{"formula": "AlGa3PAs3", "sg": "Pm", "xc": "DFT-PBEsol", "theoretical band gap [eV]": 0.84}
{"formula": "TiMoN2", "sg": "P-6m2", "xc": "DFT-PBE", "formation energy [eV/atom]": -1.03}
{"formula": "BaCaTi2O6", "sg": "P4/mmm", "case": "+4.5% biaxial strain in the (110) plane", "xc": "DFT (r2SCAN)", "energy relative to the unstrained cell [meV/atom]": 51.45, "mean in-plane stress, positive in tension [GPa]": 14.33}
{"formula": "HfIr2", "sg": "Fd-3m", "xc": "DFT (LDA)", "formation energy [eV/atom]": -0.69}
{"formula": "Ca4SiIBr3", "sg": "P-43m", "xc": "rSCAN", "theoretical band gap [eV]": 0.79}
{"formula": "AuAg", "sg": "Pm", "case": "+1.5% shear strain between [010] and [001]", "xc": "CHGNet 0.3.0 (machine-learned potential)", "energy relative to the unstrained cell [meV/atom]": 0.185, "shear stress [GPa]": 0.208}
{"formula": "Ru3PtTiSi5", "sg": "P4mm", "xc": "DFT-PBE", "formation energy [eV/atom]": -0.51}
{"formula": "ordered InP0.5As0.5", "sg": "R3m", "case": "-2.4% biaxial strain in the (0001) plane", "xc": "PW91", "remark": "doubtful: it includes the strain energy of another functional's geometry", "energy relative to the unstrained cell [meV/atom]": 9.994}
{"formula": "w-BN", "sg": "P63mc", "case": "+1.2% uniaxial strain along [1-100]", "measured": "unstrained BN (F-43m): volume = 5.91 Å³/atom (diffraction)", "xc": "DFT (LDA)", "volume [Å³/atom]": 5.9}
{"formula": "AlInGa2S6", "sg": "R3", "case": "+1.8% shear strain between [0001] and [1-100]", "xc": "HSE06@PBE", "theoretical smallest direct gap [eV]": 2.066}
{"formula": "V3ReS4Se4", "sg": "P-6m2", "xc": "PBE+D3(BJ)", "volume [Å³/atom]": 18.0}
{"formula": "MgCuO2", "sg": "P21/m", "xc": "MACE-MPA-0 (machine-learned potential)", "volume [Å³/atom]": 10.5}